{"formula": "rhombohedral GeSi₁₃", "sg": "No. 160", "case": "Sb-for-Si substitution (Sb_Si) (site 7 of 13), 2.56% Sb", "xc": "DFT-LDA", "calculated widest gap near the Fermi level [eV]": 0.396, "calculated gap between filled and empty levels [eV]": 0.000}
{"formula": "tetragonal TlCsClI", "sg": "No. 99", "xc": "DFT (PBE)", "bulk modulus [GPa]": 10}
{"formula": "Ga2AlN3", "sg": "P3m1", "case": "Hg substituting for Ga (site 2 of 2), 1 in 8", "xc": "HSE06 hybrid DFT", "calculated widest gap near the Fermi level [eV]": 1.458, "calculated gap between filled and empty levels [eV]": 0.000, "net spin moment of the cell [μB]": 1, "largest spin moment on one atom [μB]": 0.248, "expt.": "Ga2AlN3 (alloy, P63mc): band gap 4.09 eV (film, photoluminescence peak)"}
{"formula": "rhombohedral ZnK₄PAs", "sg": "No. 160", "xc": "DFT (PBEsol)", "lowest optical phonon at the zone centre (negative if imaginary) [cm⁻¹]": 44.09}
{"formula": "monoclinic Al₉Nb₂Ti", "sg": "No. 12", "xc": "r2SCAN+rVV10", "remark": "doubtful: it includes the strain energy of another functional's geometry", "formation energy [eV per atom]": -0.47}
{"formula": "GeBi₂Te₄", "case": "2D sheet", "xc": "HSE06@PBE", "remark": "doubtful", "electron affinity [eV]": 4.11}
{"formula": "rock-salt LuN", "xc": "DFT (PBE)", "lattice constant a [Å]": 4.733, "density [g/cm³]": 11.84, "mean distance to the nearest neighbour [Å]": 2.367, "shortest distance between two atoms [Å]": 2.367, "expt.": "a = 4.76 Å (powder), density 11.592 g/cm³ (X-ray)"}
{"formula": "Ta3WMo2", "sg": "Amm2", "case": "neutral Ta vacancy (next to 2 Mo, 4 Ta and 2 W), 36-atom cell, from the pure elements", "xc": "r2SCAN meta-GGA", "formation energy [eV]": 4.09}
{"formula": "CsGeBr2Cl", "sg": "Cm", "case": "(010) surface, 4.0 Å film", "xc": "rSCAN", "electron affinity [eV]": 2.29}
{"formula": "rhombohedral FeCl₂", "sg": "No. 166", "case": "2D sheet, 2 layers", "xc": "DFT (PBEsol)", "calculated band gap [eV]": 0.00}
{"formula": "WMo2Si6", "sg": "C222", "xc": "DFT (PBEsol)", "formation energy [eV per atom]": -0.51}
{"formula": "cubic AlGa₃N₄", "sg": "No. 215", "case": "neutral H in an interstitial position (Hᵢ), 32-atom cell, from the pure elements", "xc": "PBE+D3(BJ)", "remark": "doubtful: it includes the strain energy of another functional's geometry", "formation energy [eV]": 3.10}
{"formula": "1T-PtTe₂", "case": "(11-20) surface, 8.1 Å film", "xc": "DFT (PBE)", "surface energy [J/m²]": 0.72}
{"formula": "4H-SnS₂", "case": "As-for-S substitution (As_S) (site 1 of 2), 1 in 16", "xc": "PBE+D3(BJ)", "substitution energy [eV]": 2.05}
{"formula": "rhombohedral CrTiI₆", "sg": "No. 146", "case": "2D sheet, 3 layers", "xc": "r2SCAN+rVV10", "net magnetic moment [μB per atom]": 0.50}
{"formula": "tetragonal TiHfO₄", "sg": "No. 119", "case": "(1 0 0) surface, 7.8 Å film", "xc": "HSE06 hybrid DFT", "calculated band gap [eV]": 4.54, "expt.": "TiHfO4 (orthorhombic, Pbcn): optical gap 3.42 eV (film, annealed, indirect allowed transition, XPS Hf:Ti 0.38:0.62, optical absorption)"}
{"formula": "Ti3VO8", "sg": "C222", "xc": "DFT (PBEsol)", "largest spin moment on one atom [μB]": 0.839}
{"formula": "monoclinic Ge₅Si₅C₂", "sg": "No. 6", "case": "Ga-for-Ge substitution (Ga_Ge) (site 2 of 5), 1 in 20", "xc": "r2SCAN meta-GGA", "remark": "doubtful", "substitution energy [eV]": 0.30}
{"formula": "trigonal MoSi₄C₅", "sg": "No. 156", "case": "neutral vacant Si site (Va_Si) (site 1 of 4), 40-atom cell", "xc": "DFT (PBE)", "remark": "doubtful: the average over energy may be far from the value at the Fermi level itself, and can even change the other way", "density of states within about 0.4 eV of the Fermi level [states/eV per atom]": 0.218}
{"formula": "tetragonal CuIrMo₆", "sg": "No. 123", "case": "W-for-Mo substitution (W_Mo) (next to 4 Ir and 8 Mo), 16.7% W", "xc": "DFT (PBE)", "lattice constant a [Å]": 3.919, "lattice constant c [Å]": 7.918, "mean distance from the doped site to its 12 nearest neighbours [Å]": 2.799, "change in volume per atom [%]": 0.333}
{"formula": "PdSn", "sg": "Pnma", "xc": "DFT (PBEsol)", "volume [Å³ per atom]": 19.0, "expt.": "volume 18.74 Å³/atom (diffraction)"}
{"formula": "rutile HfO₂", "sg": "No. 136", "case": "(1 0 0) surface, 12.1 Å film", "xc": "r2SCAN meta-GGA", "electron affinity [eV]": 3.57, "expt.": "HfO2 (phase not stated): electron affinity 2.5 eV"}
{"formula": "trigonal Al₂NP", "sg": "No. 156", "case": "(11-20) surface, 10.5 Å film", "xc": "DFT (PBE)", "ionization potential [eV]": 5.02}
{"formula": "hexagonal Nb₂CO", "sg": "No. 187", "xc": "DFT-LDA", "remark": "doubtful: it includes the strain energy of another functional's geometry", "formation energy [eV per atom]": -1.41}
{"formula": "SrCaCu2Sb2", "sg": "P-3m1", "xc": "DFT (PBEsol)", "remark": "doubtful", "density of states within about 0.2 eV of the Fermi level [states/eV per atom]": 0.064}
{"formula": "orthorhombic NbTaLi₂O₆", "sg": "No. 38", "case": "Bi-for-Ta substitution (Bi_Ta), 1 in 4", "xc": "HSE06@PBE", "calculated gap between filled and empty levels [eV]": 2.941}
{"formula": "hexagonal SnO₂", "sg": "No. 186", "case": "2D sheet, 3 layers", "xc": "rev-vdW-DF2", "cleavage energy [J/m²]": 0.33}
{"formula": "orthorhombic SnHfSiGeO₈", "sg": "No. 44", "case": "Bi-for-Sn substitution (Bi_Sn), 1 in 4", "xc": "DFT (PBEsol)", "largest spin moment on one atom [μB]": 0.185}
{"formula": "Ca4PSbO", "sg": "I4mm", "xc": "DFT (PBEsol)", "remark": "doubtful", "mean electronic relative permittivity": 8.901}
{"formula": "monoclinic AlAgSSe", "sg": "No. 9", "case": "(0 1 0) surface, 12.5 Å film", "xc": "PET-MAD-S 1.6 (machine-learned potential)", "surface energy [J/m²]": 0.45}
{"formula": "Al4PAs2Sb", "sg": "R3m", "xc": "r2SCAN meta-GGA", "remark": "doubtful: it includes the strain energy of another functional's geometry", "formation energy [eV per atom]": -0.52}
{"formula": "NbSi₂", "case": "film with its surfaces parallel to the (0001) planes, about 9 Å thick, with Mo for the outermost Nb", "xc": "r2SCAN meta-GGA", "density of states within about 0.2 eV of the Fermi level [states/eV per atom]": 0.566}